Simulation summary

We ran MACE-MPA-0 (machine-learned potential) on KBi2 (Fd-3m) and found that its K_0 is 26 GPa.
We ran HSE06@PBE on a sheet of MoCl3 (+2.4% biaxial strain in its plane) (remark: doubtful) and found that its ionization potential is 5.43 eV.
We ran GGA-PBE on barium indium tantalate (P4/mmm, tetragonal) ((110) biaxial strain, ε = -1%) and found that its theoretical energy gap is 0.67 eV.
When strontia (P4/nmm, tetragonal) is calculated with HSE, the theoretical energy gap is 4.69 eV. In the lab, SrO (Fm-3m) shows a band gap of 5.8 eV.
When AsGa4AlN6 (P3m1, trigonal) is calculated with GGA-PBE, the atomic volume is 12.3 Å3/atom.
We ran GGA-PBE on Ge3SiO8 (Pmm2, orthorhombic) and found that its ΔE_f is -1.84 eV atom⁻¹.
We ran GGA-PBEsol on Tl2LiBiCl6 (P4/mmm, tetragonal) and found that its atomic volume is 28.8 Å3/atom.
When Pb2SnTiO6 (P4/mmm, tetragonal) is calculated with GGA-PBE (remark: doubtful: the differences between the cells may be largely numerical noise or rounding), the electron effective mass is 0.76 m0.
We ran DFT-LDA on In3GaSe3S (P3m1) and found that its theoretical lowest direct bandgap is 0.419 eV.
When tetragonal chromium monoboride (I4_1/amd, tetragonal) is calculated with GGA-PBE, the N(E) within ~0.2 eV of E_F is 0.514 states/eV per atom.
When lithium phosphide (P6/mmm, hexagonal) is calculated with GGA-PBEsol, the static ε_r is 8.3.
We ran r²SCAN on Ba3Si6N2O12 (P-3, trigonal) (-1% uniaxial deformation along [1-100]) and found that its mean lateral strain ε_lat is 0.289 %.
When alpha-tantalum metal ((001) biaxial strain, ε = +0.5%) is calculated with RPBE, the atomic volume is 18.7 Å3/atom. Measurements on unstrained Ta (Im-3m) find a volume of 18.01 Å³/atom (diffraction).
When an atomically thin sheet of indium monosulfide (both in-plane lattice constants changed by -1.5%) is calculated with PET-OMat-S (machine-learned potential), the lowest zone-center optical phonon frequency (negative if imaginary) is 28.66 cm-1.
We ran SevenNet-l3i5 (machine-learned potential) on SrCdAsF (P4/nmm, tetragonal) and found that its VRH shear modulus G is 21.53 GPa, its modulus of elasticity (Hill average) is 55.57 GPa, its C11 is 92.38 GPa, its C12 is 30.15 GPa, its C13 is 26.44 GPa and its C33 is 58.02 GPa.
We ran GGA-PBEsol on ScGaN2 (R-3m, rhombohedral) and found that its theoretical energy gap is 0.75 eV.